Computed values

Task: estimate the GLLB-SC result for BaMgPH in P3m1.
Answer: mean electron effective mass 0.45 electron masses

Task: estimate the rVV10 result for In$_{3}$GaSe$_{4}$ in R3m, #160.
Answer: elastic constant C44 9.45 GPa and Poisson's ratio (Hill average) 0.284

Task: estimate the DFT-PBEsol result for MgGa2S4 in P-42m.
Answer: bulk modulus 48 GPa

Task: estimate the DFT-r2SCAN result for ZrVB$_{4}$ in Immm, #71 (with the lattice vectors of TaVB$_{4}$).
Answer: mean distance to the nearest neighbour 1.947 Å and mean distance from the Zr site to its 12 nearest neighbours 2.379 Å

Task: estimate the HISS result for NiSn in Pm$\bar{3}$m, #221.
Answer: theoretical band gap 0.00 eV

Task: estimate the DFT (LDA) result for YAl$_{2}$CNO in R$\bar{3}$m, #166 (remark: doubtful: the gap is so narrow that the bands may be inverted).
Answer: hole mass (harmonic mean over directions) 0.458 m_e

Task: estimate the DFT-PBEsol result for europium oxide chloride in R$\bar{3}$m, #166 (remark: doubtful).
Answer: lattice constant c 28.71 Å

Q: What does DFT (LDA) give for Y$_{2}$InSi in Amm2, #38?
A: The density of states within about 0.2 eV of the Fermi level is 0.699 states/eV per atom.

Q: What does AM05 give for Sn$_{2}$SiGeSe$_{6}$ in R3, #146?
A: The formation energy is -0.23 eV per atom.

Task: estimate the r2SCAN-L result for W$_{3}$Cr in Cmmm, #65 (remark: doubtful: it includes the strain energy of another functional's geometry).
Answer: formation energy 0.11 eV per atom

Task: estimate the DFT-PBEsol result for hexagonal molybdenum monophosphide.
Answer: density of states within about 0.2 eV of the Fermi level 0.387 states/eV per atom, mean Fermi velocity 6.274 10⁵ m/s, shear modulus (Hill average) 145.7 GPa, Young's modulus (Hill average) 363.0 GPa, elastic constant C11 366.1 GPa and elastic constant C12 131.4 GPa

Q: What does AM05 give for FrCs$_{4}$HBr$_{4}$ in I4/m, #87 (remark: doubtful: it includes the strain energy of another functional's geometry)?
A: The energy of mixing from Fr5HBr4 and Cs5HBr4 in the I4/m structure is 0.411 meV/atom.

Task: estimate the DFT-PBEsol result for TiGa in P4/mmm, #123 (with the lattice vectors of TiAl).
Answer: theoretical band gap 0.00 eV

Task: estimate the PET-OMAD-S (machine-learned potential) result for MoIrZn in P4mm, #99.
Answer: lowest optical phonon at the zone centre (negative if imaginary) 75.25 cm⁻¹

Q: What does DFT-r2SCAN give for YCd$_{2}$NbO$_{6}$ in R3, #146?
A: The density is 6.314 g/cm³, the mean distance to the nearest neighbour is 2.066 Å, the lattice constant a is 5.603 Å, the lattice constant c is 14.59 Å and the mean distance from the Nb site to its 6 nearest neighbours is 2.010 Å.

Q: What does DFT (LDA) give for TaMnFeSn in F-43m?
A: The lowest optical phonon at the zone centre (negative if imaginary) is 162.0 cm⁻¹.

Task: estimate the DFT-r2SCAN result for CdHgC$_{4}$N$_{4}$S$_{4}$ in I$\bar{4}$, #82 (remark: doubtful: two programs disagree under PBEsol).
Answer: lattice constant c 4.240 Å
Measurements on it find c = 4.218 Å (X-ray diffraction).

Q: What does DFT-PBEsol give for YLuO$_{4}$ in C2/m, #12?
A: The mean electronic relative permittivity is 4.285 and the long-wavelength refractive index (mean over directions) is 2.070.

Q: What does rVV10 give for hydrogen in Pa$\bar{3}$, #205 (at 4 gigapascals)?
A: The lowest optical phonon at the zone centre (negative if imaginary) is 150.1 cm⁻¹.

Task: estimate the DFT-HSE06 result for Mg$_{2}$CdHgZnS$_{5}$ in Cm, #8.
Answer: shear modulus (Hill average) 21.74 GPa, Young's modulus (Hill average) 58.35 GPa, highest zone-centre vibration of the computed cell 355.9 cm⁻¹, energy of mixing from Mg2Hg2ZnS5 and Mg2Cd2ZnS5 in the Cm structure 0.190 meV/atom, Poisson's ratio (Hill average) 0.342 and longitudinal speed of sound in a polycrystal 4.648 km/s

Q: What does DFT-PBEsol give for NbTi$_{3}$C$_{4}$ in Pmmm, #47?
A: The formation energy is -0.88 eV per atom.

Q: What does WC give for Rb$_{2}$HgSe in Fm$\bar{3}$m, #225 (remark: doubtful)?
A: The mean electron effective mass is 0.43 electron masses.

Task: estimate the r2SCAN+rVV10 result for MgCoGe in P4/nmm, #129 (+1.5% (001) biaxial strain).
Answer: density of states within about 0.2 eV of the Fermi level 0.563 states/eV per atom, energy relative to the unstrained cell 4.318 meV/atom and mean in-plane stress, positive in tension 2.850 GPa

Q: What does DFT-r2SCAN give for ZrNbSn in I4/mmm, #139?
A: The lowest optical phonon at the zone centre (negative if imaginary) is 87.18 cm⁻¹.

Task: estimate the DFT-r2SCAN result for Sc$_{2}$HfZnN in P4/mmm, #123.
Answer: density of states within about 0.2 eV of the Fermi level 0.362 states/eV per atom, Drude plasma energy (mean over directions) 3.260 eV, Drude plasma energy (in the basal plane) 2.916 eV, Drude plasma energy (along c) 3.857 eV, resistivity times mean free path, ρλ (mean over directions) 20.10 10⁻¹⁶ Ω m² and resistivity times mean free path, ρλ (in the basal plane) 24.17 10⁻¹⁶ Ω m²

Q: What does mBEEF give for TaW$_{3}$ in Immm, #71 (-1% (001) biaxial strain)?
A: The theoretical band gap is 0.00 eV.

Task: estimate the rSCAN result for VSbO$_{5}$ in C2/c, #15.
Answer: theoretical smallest direct gap 2.403 eV

Task: estimate the PET-MAD-S 1.6 (machine-learned potential) result for Ba$_{2}$Zn$_{2}$BiSbF$_{2}$ in P4mm, #99 (remark: doubtful: the cell is unstable against strain in DFT).
Answer: shear modulus (Hill average) 21.83 GPa, Young's modulus (Hill average) 55.11 GPa, elastic constant C11 93.03 GPa, elastic constant C12 14.26 GPa, elastic constant C13 28.01 GPa and elastic constant C33 40.66 GPa

Q: What does DFT-PBEsol give for In$_{3}$Al$_{2}$SbSe$_{6}$ in C2/m, #12?
A: The formation energy is -0.48 eV per atom.

Task: estimate the DFT-HSE06 result for Al$_{2}$PAs in Pmc2$_{1}$, #26 (at 2 gigapascals).
Answer: theoretical smallest direct gap 2.483 eV

Q: What does CHGNet 0.3.0+D3(BJ) (machine-learned potential) give for In$_{3}$AlS$_{6}$ in Cm, #8 (+2.4% shear deformation between [100] and [010]) (remark: without LO-TO splitting)?
A: The highest zone-center phonon frequency is 481 cm⁻¹.

Task: estimate the HISS result for PbCdSnS3 in P3m1 (-0.75% biaxial strain in the (0001) plane) (remark: without LO-TO splitting).
Answer: highest zone-center phonon frequency 264 cm⁻¹